LDA run on scheelite-type SrMoO4 (I41/a) finished: electronic permittivity = 3.88
HSE06 run on TmFeO3 (Pnma), on the r2SCAN+rVV10 structure (remark: on the structure from r²SCAN+rVV10) finished: electronic permittivity = 4.94
r2SCAN0 run on cubic scandium oxide (Ia-3) finished: electronic permittivity = 3.75 [expt.: electronic permittivity 4 (from n squared)]
r2SCAN run on CdSb (cadmium antimonide) (Pbca) finished: electronic permittivity = 20.7
HSE06+D3 run on perovskite potassium magnesium fluoride (Pm-3m) finished: electronic permittivity = 2.00 [expt.: electronic permittivity 1.85 (single crystal, infrared reflectivity at room temperature)]
r2SCAN run on KTaO3 (potassium tantalate) (Pm-3m) finished: electronic permittivity = 4.91 [expt.: electronic permittivity 4.592]
BLYP run on α-CsCl (Pm-3m) finished: electronic permittivity = 2.59 [expt.: electronic permittivity 2.67]
r2SCAN0 run on cubic SrTiO3 (Pm-3m) finished: electronic permittivity = 4.76 [expt.: electronic permittivity 6.1 (refractive index squared)]
PBEsol run on fergusonite samarium niobate finished: electronic permittivity = 4.91
BLYP run on alpha-SnS (Pnma) finished: electronic permittivity = 7.04 [expt.: electronic permittivity 19 (single crystal, along b, 300 K, oscillator fit to polarised far-infrared reflectivity)]
r2SCAN run on orthorhombic perovskite lanthanum gallate, on the r2SCAN+rVV10 structure finished: electronic permittivity = 4.63
RPBE run on rocksalt potassium chloride (Fm-3m) finished: electronic permittivity = 2.15 [expt.: electronic permittivity 2.19]
PBEsol+U run on orthoferrite TbFeO3 (remark: on the crystal relaxed again in that, with a U of 3.5 eV on Fe) finished: electronic permittivity = 6.45 [expt.: electronic permittivity 4.82 (orthorhombic perovskite, single crystal, along a, 300 K, infrared reflectivity fit)]
r2SCAN run on KF (potassium fluoride) (Fm-3m), on the r2SCAN+rVV10 structure finished: electronic permittivity = 1.95 [expt.: electronic permittivity 1.85]
HSEsol run on C (Fd-3m) finished: electronic permittivity = 5.57 [expt.: electronic permittivity 5.66 (diamond)]
r2SCAN run on wurtzite ZnO (P63mc), on the r2SCAN+D4 structure finished: electronic permittivity = 4.35 [expt.: electronic permittivity 3.7 (optical frequencies)]
r2SCANh run on corundum-type Mg4Ta2O9 (P-3c1) finished: electronic permittivity = 3.48
r2SCAN+D3 run on rock-salt AgCl (Fm-3m) finished: electronic permittivity = 4.59 [expt.: electronic permittivity 4]
PBE+U run on Ag2Mo2O7 (silver dimolybdate) (P-1) (remark: it relaxed far from the starting structure) finished: electronic permittivity = 5.68
r2SCAN+D3 run on Li2MoO4 (R-3) finished: electronic permittivity = 2.81
r2SCAN with independent particles and HSE06's gap run on tetragonal potassium azide, on the r2SCAN structure finished: electronic permittivity = 3.01 [expt.: electronic permittivity 2.3]
r2SCAN run on B1 rubidium chloride, on the r2SCAN+D4 structure finished: electronic permittivity = 2.25 [expt.: electronic permittivity 2.18 (square of refractive index)]
HSE06 run on Sm-211 (BaSm2CuO5), on the r2SCAN+U structure (remark: on the structure from r²SCAN+U) finished: electronic permittivity = 4.31
HSEsol run on CoBr2 (cobalt(II) bromide) (P-3m1) finished: electronic permittivity = 3.89